DFT (LDA) run on orthorhombic MnFe₂Pt₄Ni₅ intermetallic (Pmm2, no. 25), -1% equibiaxial strain in (100) finished: electronic DOS in a window of about ±0.4 eV centered on the Fermi energy = 1.026 states/eV per atom, electron spin polarization in an energy window around E_F = -23.08 %, largest single-site spin moment (m_max) = 3.043 Bohr magnetons, E_strain = 2.218 meV/atom, direction-averaged in-plane stress σ_ip (positive for tension) = -3.080 GPa
SevenNet-0 (machine-learned potential) run on trigonal ZnCu₂SiO₄ (P-3m1, no. 164) finished: C11 = 184.2 GPa, C12 = 78.40 GPa, C13 = 114.3 GPa, C33 = 426.1 GPa, C44 = -3.23 GPa
PBE+D3(BJ) run on monoclinic HfPtS₄ (hafnium platinum sulfide) (P2/m, no. 10) finished: orientationally averaged effective hole mass (harmonic average) = 0.579 m₀
BLYP run on wurtzite GaP (P63mc) finished: atomic volume = 22.0 A^3/atom; vs measured: GaP (F-43m): volume = 20.24 Å³/atom (diffraction)
GLLB-SC run on orthorhombic AlBN₂ (Pmmn, no. 59), external pressure of 6 GPa finished: theoretical band gap = 5.74 eV
DFT-PBE run on monoclinic In₂Sc₂YLaN₆ (C2, no. 5), external pressure of 2 GPa finished: theoretical min. direct gap = 1.287 eV
PET-MAD-S 1.6 (machine-learned potential) run on NbWO4 (Cmmm), +2.4% biaxial strain in the (001) plane finished: E_strain = 22.63 meV/atom, direction-averaged in-plane stress σ_ip (positive for tension) = 12.88 GPa
DFT-PBEsol run on Mg2ZrTiO6 (P4/mmm) finished: CBM effective mass = 0.27 m₀
PBE+D3(BJ) run on 1T-SnS₂, ε_[1-100] = -1.2%, uniaxial finished: average lateral strain = 0.344 %
vdW-DF-C09 run on cubic NiSi (nickel silicide) (P2₁3, no. 198), in the unit cell of IrSi finished: electronic DOS in a window of about ±0.2 eV centered on the Fermi energy = 0.421 states/eV per atom
optB88-vdW run on hexagonal Ga₂AlN₃ (gallium aluminum nitride) (P6₃mc, no. 186) finished: theoretical band gap = 2.63 eV; vs measured: Ga2AlN3 (alloy, P63mc): band gap = 4.09 eV (film, photoluminescence peak)
HSEsol run on trigonal Sc₃C₂F (P-3m1, no. 164), P3m1-type order, 33% pairs of dissimilar atoms finished: theoretical band gap = 1.16 eV
SCAN run on rock-salt ZrN (Fm-3m, no. 225) finished: C44 = 122.5 GPa, Poisson's ratio (Voigt–Reuss–Hill average) = 0.255, polycrystalline P-wave velocity = 8.072 km s⁻¹, v_t (polycrystal) = 4.631 km s⁻¹, Debye temperature from elastic constants = 668.3 K; vs measured: C44 = 138 GPa (295 K, neutron scattering), Poisson's ratio = 0.25, Debye temperature = 515 K (calorimetric, heat capacity)
vdW-DF2 run on orthorhombic Hf₂Ca₂SiCl₅ (Immm, no. 71) (remark: doubtful) finished: electronic DOS in a window of about ±0.2 eV centered on the Fermi energy = 0.375 states/eV per atom
DFT-PBE run on GeBiGaSe4, sheet finished: average nearest-neighbor distance ⟨d_NN⟩ = 2.635 Å, separation of the outermost nuclei along the surface normal = 10.55 Å, lattice parameter a = 3.909 Å, b = 6.990 Å, ⟨d_NN⟩ (Ga site, 3-fold coordination) = 2.551 Å
DFT-PBE run on trigonal HfSiC₂ (P3m1, no. 156), ε_[0001] = +1%, uniaxial finished: orientationally averaged effective hole mass (harmonic average) = 0.680 m₀